Calculated properties

the tantalum gallium nitride Ta3GaN (Cmcm) was studied in DFT-r2SCAN, where its shear modulus of elasticity equals 108 GPa and its modulus of elasticity in tension equals 283 GPa.
C14 Fe2Mo was studied in r2SCAN+DMFT at 600 K with a fixed double counting, paramagnetic, where its band gap of the paramagnetic state from DMFT equals 0.0 eV, its largest single-axis instantaneous local moment from dynamical mean-field theory equals 1.97 Bohr magnetons and its DMFT persistent local moment equals 0.76 Bohr magnetons.
Within DFT-r2SCAN, the (110) surface of Ti-Mn-Cu compound Ti2MnCu (Fm-3m) (spin polarization neglected) is found to have a surface energy of 2.26 J m⁻².
V3GaN (Cmcm) (no spin) was studied in DFT-r2SCAN, where its calculated energy band gap equals 0.00 eV.
Within r2SCAN+rVV10, SrGa2Ge2O8 (P21/c) is found to have a mean atomic volume of 14.5 Å3/atom. As measured, it has a volume of 14.67 Å³/atom (diffraction).
ZnSr2TeO6 (C2/m) was studied in G0W0 with spin-orbit coupling, where its calculated energy band gap equals 4.11 eV. Experimentally, it has a band gap of 4.14 eV (powder, 298 K, diffuse reflectance).
ZrSn4Se6 (C2/m) (no spin) was studied in r2SCAN+rVV10, where its density ρ equals 5.29 g/cm³ and its cohesive energy Ec equals 3.96 eV atom⁻¹.
Within DFT-r2SCAN, the (112) surface of ThSi2-type YSi2 (I41/amd) is found to have a surface energy of 0.65 J m⁻².
CdMgSeS (P3m1) was studied in r2SCAN+rVV10, where its compression modulus equals 56 GPa.
shandite Sn2Co3S2 (transition: Curie) was studied in r2SCAN linear response, Monte Carlo, where its linear-response Curie temperature TC equals 102 K. Experimentally, it has a Curie temperature of 177 K (roughly, by magnetometry, on a single crystal).
AgCdInS3 (Cc) was studied in r2SCAN+rVV10, where its density ρ equals 4.86 g/cm³, its formation energy ΔEcp relative to the most competing phases equals 17 meV atom⁻¹ and its cohesive energy Ec equals 3.35 eV atom⁻¹.
Within DFT-r2SCAN, the magnesium gold germanide Mg5Au4Ge (P4/mmm) is found to have a shear modulus of elasticity of 27 GPa and a modulus of elasticity in tension of 72 GPa.
Within r2SCAN+rVV10, LaP3O9·3H2O (P-6) is found to have a shear modulus of elasticity of 28 GPa and a modulus of elasticity in tension of 70 GPa.
the barium strontium oxide BaSrO2 (R-3m) was studied in AFQMC on cohesion (with the RPA's size correction), where its AFQMC atomization energy per atom equals 5.122 eV atom⁻¹ and its correlation share of E_coh equals 38 %.
The (211) surface of calcium platinum germanide CaPt4Ge2 (P42/mnm) was studied in DFT-r2SCAN, where its work function φ equals 4.44 eV.
cubic spinel Cd2GeO4 was studied in DFT-r2SCAN, where its shear modulus of elasticity equals 53 GPa and its modulus of elasticity in tension equals 143 GPa.